Simulation summary

## Ni2 Ti1 Zn1 (Fm-3m, cubic)
r²SCAN results
volume: 12.3 Å³ per atom

## CuFeS2 (Cm)
r²SCAN results
density: 4.22 g/cm³
energy above competing phases: 25 meV/atom
cohesive energy: 4.13 eV/atom
measured: CuFeS2 (chalcopyrite, I-42d): density 4.088 g/cm³ (at STP)

## I2 Na1 Tl1 (I4/mcm, tetragonal)
HSE06 results
calculated least direct gap: 2.39 eV

## Fe1 P1 S1 (Fdd2, orthorhombic)
r²SCAN results
density: 4.97 g/cm³
energy above competing phases: 31 meV/atom
cohesive energy: 4.14 eV/atom
measured: Fe1 P1 S1 (arsenopyrite type, P21/c): density 4.84 g/cm³ (298 K, X-ray density)

## Cd1 F1 O2 Sb1 (P21/m, monoclinic)
r²SCAN results
net magnetic moment: 0.00 μB per atom

## Co8 H1 (Fm-3m, cubic)
r²SCAN results
volume: 9.9 Å³ per atom

## Au1 Pt1 Zn2 (I4/mmm, tetragonal)
PBE results
net magnetic moment: 0.00 μB per atom

## Ca1 Ge2 Mg1 Mn2 (P4mm, tetragonal)
r²SCAN results
formation energy: -0.44 eV per atom

## Pb2MgWO6 (Fm-3m)
r²SCAN results
density: 9.43 g/cm³
energy above competing phases: 13 meV/atom
cohesive energy: 5.31 eV/atom
measured: Pb2MgWO6 (C2221): density 9190 kg/m³, or 9.19 g/cm³

## ZrGa2-type TiAl2
PBE results
density: 3.53 g/cm³
energy above competing phases: -17 meV/atom
cohesive energy: 4.48 eV/atom
states at Fermi level: 0.42 per eV per atom
measured: TiAl2 (I41/amd): density 3.512 g/cm³ (X-ray density)

## orthorhombic lithium magnesium nitride
HSE06 results
calculated least direct gap: 3.49 eV
density: 2.44 g/cm³
energy above competing phases: -67 meV/atom
measured: LiMgN (alloy, Fm-3m): band gap 3.3 eV; LiMgN (antifluorite type): density 2.41 g/cm³

## Cs1 O6 Os1 Te1 (P4122, tetragonal)
HSE06+D3 results
calculated least direct gap: 1.97 eV
density: 7.03 g/cm³